DFT results

| compound | symmetry | case | method | remark | result | expt. |
|---|---|---|---|---|---|---|
| Fe₆CoNi₅ | P4/mmm | +3% (001) biaxial strain, out-of-plane dimension fixed | GGA-PBEsol | - | spin polarization P close to the Fermi level -47.26 %; maximum site-projected spin moment 2.658 μ_B; ⟨σ_∥⟩ (tension positive) 11.89 GPa | - |
| Ag₅CuSn₂ | Pm | - | GGA-PBEsol | - | shortest Ag nearest-neighbour distance 2.811 angstrom; distance from silver to the furthest atom in its first coordination sphere 3.016 angstrom | - |
| PdPtTe₂Se₂ | P2/m | - | PET-OMat-S (machine-learned potential) | without LO-TO splitting | ω_max(Γ) 199 cm^-1 | - |
| ScNbO₄ | P4̄m2 | - | PBE0 | - | calculated lowest direct band-gap energy E_dir 4.357 eV | ScNbO4 (monoclinic wolframite-type, P2/c): band gap 4.8 eV (powder, UV-vis diffuse reflectance) |